DFT results

When Ba3Sc2O7 (I4/mmm) is calculated with r²SCAN, the lattice constant a is 4.172 Å, the c-axis length is 21.66 Å, the crystallographic density Dx is 5.406 g/cc and the average nearest-neighbour interatomic distance is 2.257 Å.
When As2O3 (P31c, No. 159) (pressure: 7.5 GPa) is calculated with r²SCAN, the lattice constant a is 7.268 Å, the c-axis length is 5.411 Å, the crystallographic density Dx is 5.308 g/cc, the average nearest-neighbour interatomic distance is 1.800 Å, the min. O–1NN distance is 1.790 Å and the distance from O to its farthest first-shell neighbor is 1.861 Å. In experiments on As2O3 (amorphous) at ambient pressure, the density is 3.7026 g/cm³.
When ZrSe2 (R-3m) (at 1 GPa) is calculated with r²SCAN+D3(BJ), the lattice constant a is 3.770 Å, the c-axis length is 18.59 Å, the crystallographic density Dx is 5.425 g/cc, the average nearest-neighbour interatomic distance is 2.682 Å, the min. Zr–1NN distance is 2.682 Å and the distance from Zr to its farthest first-shell neighbor is 2.682 Å. Experiment gives ZrSe2 (hexagonal, P-3m1) at ambient pressure a density of 5.48 g/cm³.
When intermetallic SrMg2Zn2 (C2/m, No. 12) is calculated with GGA-PBEsol, the lattice constant a is 11.29 Å, the b-axis length is 4.242 Å, the c-axis length is 5.266 Å, the crystallographic density Dx is 3.639 g/cc, the average nearest-neighbour interatomic distance is 2.770 Å and the conventional unit cell angle β is 105.0 °.
When La3SbBi2 (Immm, No. 71) is calculated with r²SCAN, the lattice constant a is 4.686 Å, the b-axis length is 6.629 Å, the c-axis length is 14.06 Å, the crystallographic density Dx is 7.272 g/cc, the average nearest-neighbour interatomic distance is 3.301 Å and the Bi–neighbour distance averaged over the 6 closest atoms is 3.323 Å.
When Sr2Ru2NiIrAs4 (C222, No. 21) (-3.6% isotropic strain within the (010) plane) is calculated with r²SCAN, the lattice constant a is 5.509 Å, the b-axis length is 12.62 Å, the c-axis length is 5.515 Å, the crystallographic density Dx is 8.040 g/cc, the average nearest-neighbour interatomic distance is 2.558 Å and the min. Ru–1NN distance is 2.398 Å.
We ran r²SCAN on intermetallic CaPdAg4 (F-43m, No. 216) and found that its lattice constant a is 7.724 Å, its crystallographic density Dx is 8.330 g/cc, its average nearest-neighbour interatomic distance is 2.882 Å, its min. Ca–1NN distance is 3.203 Å and its distance from Ca to its farthest first-shell neighbor is 3.345 Å.
We ran HSE on Cs2Li4Br5Cl (I-42m, No. 121) (pressure: 1 GPa) and found that its lattice constant a is 5.923 Å, its c-axis length is 19.19 Å, its crystallographic density Dx is 3.593 g/cc, its average nearest-neighbour interatomic distance is 2.645 Å, its min. Cs–1NN distance is 3.613 Å and its distance from Cs to its farthest first-shell neighbor is 3.656 Å.
When NiMoP2 (P63/mmc) is calculated with r²SCAN, the lattice constant a is 3.334 Å, the c-axis length is 11.12 Å, the crystallographic density Dx is 6.720 g/cc and the average nearest-neighbour interatomic distance is 2.335 Å.
We ran r²SCAN+D3(BJ) on titanium vanadium sulfide (TiVS4) (P2/m, No. 10) and found that its lattice constant a is 5.703 Å, its b-axis length is 3.316 Å, its c-axis length is 5.758 Å, its crystallographic density Dx is 3.463 g/cc, its average nearest-neighbour interatomic distance is 2.376 Å and its Ti–neighbour distance averaged over the 6 closest atoms is 2.401 Å.
We ran rVV10 on Ag2N2C2SO (Pm, No. 6) and found that its lattice constant a is 3.625 Å, its b-axis length is 6.671 Å, its c-axis length is 5.757 Å, its crystallographic density Dx is 3.767 g/cc, its average nearest-neighbour interatomic distance is 1.485 Å and its conventional unit cell angle β is 90.84 °.
We ran r²SCAN on In3AlSb3As (Cm, No. 8) (-1.5% uniaxial deformation along [100]) and found that its lattice constant a is 8.827 Å, its b-axis length is 8.984 Å, its c-axis length is 7.738 Å, its crystallographic density Dx is 5.332 g/cc, its average nearest-neighbour interatomic distance is 2.622 Å and its min. As–1NN distance is 2.477 Å.
We ran r²SCAN on cobalt boride (Co2B) (I4/mcm, No. 140) and found that its lattice constant a is 4.920 Å, its c-axis length is 4.260 Å, its crystallographic density Dx is 8.289 g/cc and its average nearest-neighbour interatomic distance is 2.116 Å. Experiment gives it a = 4.997, c = 4.213 Å (tetragonal I4/mcm, 0 K) and a density of 8.05 g/cm³ (tetragonal).
We ran r²SCAN on Ga5N2As2Sb (R3m, No. 160) (+2% isotropic strain within the (0001) plane) and found that its lattice constant a is 3.828 Å, its c-axis length is 46.43 Å, its crystallographic density Dx is 5.481 g/cc, its average nearest-neighbour interatomic distance is 2.196 Å, its min. As–1NN distance is 2.380 Å and its distance from As to its farthest first-shell neighbor is 2.469 Å.
We ran r²SCAN on GaAl3P2Sb2 (P-4m2, No. 115) (+1% uniaxial deformation along [001]) and found that its lattice constant a is 4.107 Å, its c-axis length is 11.67 Å, its crystallographic density Dx is 3.847 g/cc, its average nearest-neighbour interatomic distance is 2.495 Å, its min. P–1NN distance is 2.427 Å and its distance from P to its farthest first-shell neighbor is 2.433 Å.
When ordered MgSe0.5Te0.5 (I-42d, No. 122) is calculated with r²SCAN, the lattice constant a is 6.204 Å, the c-axis length is 12.35 Å, the crystallographic density Dx is 3.565 g/cc, the average nearest-neighbour interatomic distance is 2.637 Å, the min. Mg–1NN distance is 2.588 Å and the distance from Mg to its farthest first-shell neighbor is 2.784 Å.
When lanthanum platinum palladium phosphide (La2PtPdP2) (P-6m2, No. 187) is calculated with r²SCAN, the lattice constant a is 4.247 Å, the c-axis length is 8.137 Å, the crystallographic density Dx is 8.379 g/cc and the average nearest-neighbour interatomic distance is 2.695 Å.
When epsilon1-Cu3Ge (Pmmn, No. 59) (-1% uniaxial deformation along [001]) is calculated with r²SCAN, the lattice constant a is 4.189 Å, the b-axis length is 5.268 Å, the c-axis length is 4.476 Å, the crystallographic density Dx is 8.852 g/cc, the average nearest-neighbour interatomic distance is 2.563 Å and the min. Cu–1NN distance is 2.554 Å. Experiment gives Cu3Ge (Pmmn) a = 4.2 Å (on the paper's own axes).
We ran r²SCAN on SrRu2S4O2 (C2) (-2% biaxial strain in the (001) plane) and found that its lattice constant a is 5.724 Å, its b-axis length is 9.988 Å, its c-axis length is 5.891 Å, its crystallographic density Dx is 4.456 g/cc, its average nearest-neighbour interatomic distance is 2.150 Å and its min. Sr–1NN distance is 2.486 Å.
We ran r²SCAN on ordered Ba0.5Ca0.5S (P63/mmc, No. 194) and found that its lattice constant a is 4.219 Å, its c-axis length is 14.31 Å, its crystallographic density Dx is 3.636 g/cc and its average nearest-neighbour interatomic distance is 2.967 Å.
When 2H beta-GaSe is calculated with HSE06+D3, the lattice constant a is 3.758 Å, the c-axis length is 16.38 Å, the crystallographic density Dx is 4.932 g/cc, the average nearest-neighbour interatomic distance is 2.453 Å, the min. Ga–1NN distance is 2.448 Å and the distance from Ga to its farthest first-shell neighbor is 2.457 Å. Measurements on it find a = 3.749, c = 15.907 Å and a density of 5.03 g/cm³ (hexagonal).
We ran HSE on rubidium lead cadmium selenide (Rb2PbCd2Se4) (C2/m, No. 12) and found that its lattice constant a is 16.70 Å, its b-axis length is 4.412 Å, its c-axis length is 8.273 Å, its crystallographic density Dx is 5.303 g/cc, its average nearest-neighbour interatomic distance is 2.886 Å and its conventional unit cell angle β is 109.2 °.
When Cr2AlC (C2/m) is calculated with GGA-PBEsol, the lattice constant a is 4.864 Å, the b-axis length is 2.809 Å, the c-axis length is 6.623 Å, the crystallographic density Dx is 5.411 g/cc, the average nearest-neighbour interatomic distance is 2.126 Å and the Al–neighbour distance averaged over the 12 closest atoms is 2.751 Å. In experiments on Cr2AlC (P63/mmc), the density is 5.24 g/cm³ (theoretical density from lattice parameters).
We ran r²SCAN+D3(BJ) on Zr3S5Te (P3m1, No. 156) (+1.5% uniaxial deformation along [11-20]) and found that its lattice constant a is 3.721 Å, its c-axis length is 18.03 Å, its crystallographic density Dx is 4.277 g/cc, its average nearest-neighbour interatomic distance is 2.596 Å, its min. Te–1NN distance is 2.891 Å and its distance from Te to its farthest first-shell neighbor is 2.907 Å.
When niobium gold carbide (Nb2AuC) (R-3m, No. 166) (+0.5% isotropic strain within the (10-10) plane) is calculated with r²SCAN, the lattice constant a is 3.159 Å, the c-axis length is 20.89 Å, the crystallographic density Dx is 10.84 g/cc, the average nearest-neighbour interatomic distance is 2.363 Å, the min. Nb–1NN distance is 2.172 Å and the distance from Nb to its farthest first-shell neighbor is 2.180 Å.
We ran r²SCAN on MgCd2Zn3O6 (P3m1) and found that its lattice constant a is 3.334 Å, its c-axis length is 16.45 Å, its crystallographic density Dx is 5.678 g/cc and its average nearest-neighbour interatomic distance is 1.994 Å.
When Pt5Pd (P2/m) is calculated with GGA-PBEsol, the lattice constant a is 3.907 Å, the b-axis length is 3.898 Å, the c-axis length is 6.197 Å, the crystallographic density Dx is 20.05 g/cc, the average nearest-neighbour interatomic distance is 2.755 Å and the Pd–neighbour distance averaged over the 12 closest atoms is 2.761 Å.
When intermetallic TiTa4Mo (C2/m, No. 12) is calculated with r²SCAN, the lattice constant a is 10.29 Å, the b-axis length is 3.227 Å, the c-axis length is 6.626 Å, the crystallographic density Dx is 13.79 g/cc, the average nearest-neighbour interatomic distance is 2.773 Å and the conventional unit cell angle β is 108.3 °.
We ran r²SCAN on Ba2YPdO6 (Fm-3m) and found that its lattice constant a is 8.347 Å, its crystallographic density Dx is 6.465 g/cc and its average nearest-neighbour interatomic distance is 2.192 Å.
When Ag2Au2SnPbO4 (C2) (-0.5% biaxial strain in the (001) plane) is calculated with r²SCAN, the lattice constant a is 8.346 Å, the b-axis length is 9.058 Å, the c-axis length is 6.043 Å, the crystallographic density Dx is 9.610 g/cc, the average nearest-neighbour interatomic distance is 2.095 Å and the min. O–1NN distance is 2.041 Å.
When ordered In0.5Ga0.5As (Cm, No. 8) is calculated with r²SCAN, the lattice constant a is 15.42 Å, the b-axis length is 4.147 Å, the c-axis length is 7.207 Å, the crystallographic density Dx is 5.435 g/cc, the average nearest-neighbour interatomic distance is 2.506 Å and the conventional unit cell angle β is 117.5 °.
When tantalum niobium sulfide (TaNb5S6) (P-31m, No. 162) is calculated with r²SCAN, the lattice constant a is 5.696 Å, the c-axis length is 6.640 Å, the crystallographic density Dx is 7.458 g/cc, the average nearest-neighbour interatomic distance is 2.517 Å, the min. Nb–1NN distance is 2.519 Å and the distance from Nb to its farthest first-shell neighbor is 2.529 Å.